Cu in Fm-3m / DFT-PBEsol / C44 96.27 GPa / νH 0.339 / polycrystalline longitudinal sound velocity 5.189 km/s / transverse elastic wave velocity in the polycrystal 2.564 km/s / θD from elastic constants 382.2 K; vs experiment: C44 75 GPa (single crystal, 300 K), Poisson's ratio 0.355 (polycrystal, 99.9% pure), longitudinal speed of sound 4700 m/s (mean value), transverse speed of sound 2.325 km/s (polycrystal, 295 K), Debye temperature 320 K (fcc, 298 K, calorimetric)